## Li<sub>2</sub>V<sub>5</sub>F<sub>12</sub> (No. 148)
DFT-PBE results
largest atomic moment: 2.25 μB
magnetisation: 0.00 T
lead of parallel spins over the best other order: -65.4 meV per magnetic atom

## LiMn6Sb6 (P-62m)
DFT-r2SCAN results
largest atomic moment: 3.94 μB
magnetisation: 0.99 T
size of the spin polarisation at Fermi level: 8 %
lead of parallel spins over the best other order: 62 meV per magnetic atom

## V<sub>2</sub>CrH<sub>6</sub> (No. 71)
DFT-r2SCAN results
largest atomic moment: 2.55 μB
magnetisation: 0.00 T
size of the spin polarisation at Fermi level: 0.0 %

## KMoBr<sub>4</sub> (No. 63)
r2SCAN+rVV10 results
largest atomic moment: 2.11 μB
magnetisation: 0.00 T
lead of parallel spins over the best other order: -43 meV per magnetic atom

## Cr<sub>2</sub>ReO<sub>6</sub> (No. 136)
DFT-PBE results
largest atomic moment: 2.21 μB
magnetisation: 0.13 T
lead of parallel spins over the best other order: -42 meV per magnetic atom
measured: ordered moment 1.63 μB (for Cr, 2 K, neutron powder diffraction)

## CePO4 (Cmcm)
r2SCAN+U results
remark: the magnetic order is undecided
largest atomic moment: 0.95 μB
magnetisation: 0.00 T
lead of parallel spins over the best other order: 0.0 meV per magnetic atom

## high-temperature clinopyroxene LiCrSi<sub>2</sub>O<sub>6</sub>
r2SCAN+U results
remark: the magnetic order is undecided
largest atomic moment: 2.40 μB
magnetisation: 0.00 T
lead of parallel spins over the best other order: 0.0 meV per magnetic atom
measured: LiCrSi2O6 (P21/c): ordered moment 2.06 μB (for Cr, by neutron diffraction)

## Mn<sub>2</sub>P (No. 189)
DFT-PBEsol results
largest atomic moment: 2.28 μB
magnetisation: 0.29 T
size of the spin polarisation at Fermi level: 20 %
lead of parallel spins over the best other order: -15 meV per magnetic atom
measured: ordered moment 0.84 μB (powder, for Mn, neutron diffraction)